DFT results

formula & space group & case & functional & theoretical minimum direct band gap [eV] & expt. \\
\hline
PdSeO$_3$ & - & atomically thin sheet & r2SCAN & 1.678 & - \\
trigonal ordered W$_{0.5}$Mo$_{0.5}$Te$_2$ & P$\bar{3}$m1 & - & optB88-vdW & 0.813 & - \\
KNaH2S2 & Pm & - & HSE06@PBE & 3.894 & - \\
Ga4P3As & P-4m2 & -1.6% biaxial strain in the (001) plane & GW (G₀W₀@PBEsol) & 1.933 & - \\
hexagonal PbFCl & P6$_3$/mmc & uniaxial strain ∥ [0001]: +1%, transverse dimensions constant & PBEsol & 3.309 & unstrained PbFCl (P4/nmm): band gap 5.2 eV (single crystal, reflection spectroscopy) \\
tetragonal WS$_3$ & P4/ncc & - & PBE0 & 2.359 & - \\
orthorhombic ordered MoSe$_{1.5}$Te$_{0.5}$ & Pmm2 & - & PBE+D3(BJ) & 0.845 & MoSe1.5Te0.5 (alloy, P63/mmc): optical gap 1.42 eV (1 layer, photoluminescence peak) \\
LaCuOSe & P4/nmm & -2% biaxial strain in the (110) plane & SCAN & 1.846 & unstrained LaCuOSe (ZrCuSiAs type, P4/nmm): band gap 2.8 eV \\
Cu2InAlO4 & P2/m & -2.4% biaxial strain in the (001) plane & GW (G₀W₀@PBE) & 2.221 & - \\
normal spinel MgGa$_2$O$_4$ & - & ε$_{biax}$ = +4.5% in the (001) plane, all other strains zero & LDA & 2.773 & - \\
monoclinic Sc$_2$GaAlSe$_6$ & Cm & - & optB88-vdW & 0.515 & - \\
Mo$_3$S$_5$Te & - & atomically thin sheet & HSE06@PBE & 1.234 & - \\